With PBEsol, we obtain for D019 Fe3Sn [P63/mmc] (+1.2% biaxial strain in the (0001) plane) a lowest zone-centre optic mode frequency (negative when imaginary) of 103.6 cm-1. Calculations on tetragonal CdNi$_2$Pt$_3$ [P4/mmm] with r2SCAN (remark: doubtful: the result may have an error that comes from the set-up or the analysis) yield a lowest zone-centre optic mode frequency (negative when imaginary) of -60.51 cm-1. With LDA, we obtain for TiSi2-type Al$_2$Ru (-1.5% uniaxial deformation along [010]) a lowest zone-centre optic mode frequency (negative when imaginary) of 133.0 cm-1. Calculations on tetragonal AlB$_3$N$_4$ [P$\bar{4}$m2] with HSE06 yield a lowest zone-centre optic mode frequency (negative when imaginary) of 292.1 cm-1. With PET-OMat-S (machine-learned potential), we obtain for orthorhombic Al$_4$AsGaP$_4$ [Imm2] a lowest zone-centre optic mode frequency (negative when imaginary) of 77.40 cm-1. With PET-OMat-S (machine-learned potential), we obtain for monoclinic BrClH$_2$K$_4$ [P2/m] a lowest zone-centre optic mode frequency (negative when imaginary) of 54.94 cm-1. Calculations on orthorhombic BaGe$_6$Pt$_2$Sr [Amm2] (-0.5% uniaxial deformation along [001]) with PET-MAD-S 1.6 (machine-learned potential) yield a lowest zone-centre optic mode frequency (negative when imaginary) of 65.79 cm-1. Calculations on orthorhombic AsSc$_4$Se$_3$ [Cmmm] with r2SCAN yield a lowest zone-centre optic mode frequency (negative when imaginary) of 89.40 cm-1. Calculations on orthorhombic AgSb$_2$Sn [Cmmm] with PET-MAD-S 1.6 (machine-learned potential) yield a lowest zone-centre optic mode frequency (negative when imaginary) of 20.66 cm-1. Calculations on hexagonal AuGe [P6$_3$/mmc] with PBEsol yield a lowest zone-centre optic mode frequency (negative when imaginary) of 42.39 cm-1, an ab-plane electron-phonon resistivity at 300 K of 20.40 uOhm cm, a c-axis electron-phonon resistivity at 300 K of 26.33 uOhm cm, a λ$_{ep}$ of 0.963 and a mean free path l$_e$ of conduction electrons at 300 K of 4.775 nm. Calculations on tetragonal Cr$_5$Ru$_3$ [P4/mmm] with r2SCAN yield a lowest zone-centre optic mode frequency (negative when imaginary) of -93.56 cm-1. With r2SCAN, we obtain for monoclinic O$_8$PbSnSr$_4$ [C2/m] a lowest zone-centre optic mode frequency (negative when imaginary) of -54.19 cm-1, a mean clamped-ion dielectric constant of 3.934 and an orientationally averaged refractive index in the long-wavelength limit of 1.983. Calculations on orthorhombic CNb$_2$Si [Imm2] with PBEsol yield a lowest zone-centre optic mode frequency (negative when imaginary) of 183.6 cm-1. With PET-OMat-S (machine-learned potential), we obtain for trigonal C$_4$Nb$_2$SiTa [P3m1] (under 4.5 GPa pressure) a lowest zone-centre optic mode frequency (negative when imaginary) of 51.34 cm-1. Calculations on hexagonal AgF$_2$H [P6$_3$/mmc] with r2SCAN yield a lowest zone-centre optic mode frequency (negative when imaginary) of 17.36 cm-1, a mean clamped-ion dielectric constant of 2.299, an orientationally averaged refractive index in the long-wavelength limit of 1.516 and an optical birefringence (extraordinary minus ordinary) of 0.031. Calculations on cubic spinel MgO$_4$V$_2$ (+3% isotropic strain within the (001) plane) with PBEsol (remark: not the ground state) yield a lowest zone-centre optic mode frequency (negative when imaginary) of -176.3 cm-1. With PBEsol, we obtain for alpha-quartz GeO2 [P3121] (+2.25% shear strain between [1-100] and [11-20]) a lowest zone-centre optic mode frequency (negative when imaginary) of 112.8 cm-1, a mean clamped-ion dielectric constant of 3.209 and an orientationally averaged refractive index in the long-wavelength limit of 1.791. Experimentally, unstrained GeO2 (P42/mnm) has an electronic permittivity of 4.1 (in the basal plane). Experimentally, unstrained GeO2 (quartz, P3121) has a refractive index of 1.735. Calculations on monoclinic PtSSe [C2/m] (-1.2% isotropic strain within the (100) plane) with rev-vdW-DF2 yield a lowest zone-centre optic mode frequency (negative when imaginary) of 97.23 cm-1. Calculations on cubic AuNb$_6$Ta [Pm$\bar{3}$] with HSE06 yield a lowest zone-centre optic mode frequency (negative when imaginary) of 99.50 cm-1. Calculations on trigonal K$_6$O$_2$S [P$\bar{3}$1m] with PBEsol0 yield a lowest zone-centre optic mode frequency (negative when imaginary) of 38.34 cm-1. Calculations on tetragonal AgPt$_2$Sc [I4/mmm] with PET-MAD-S 1.6 (machine-learned potential) yield a lowest zone-centre optic mode frequency (negative when imaginary) of 106.5 cm-1. Calculations on SrInGa [P3m1] with PBEsol yield a lowest zone-centre optic mode frequency (negative when imaginary) of 39.84 cm-1. With PBEsol, we obtain for BeCdHgS3 [Cm] a lowest zone-centre optic mode frequency (negative when imaginary) of 37.51 cm-1. Calculations on CsNaZn2P2 [P4mm] with HSE06 yield a lowest zone-centre optic mode frequency (negative when imaginary) of 61.83 cm-1.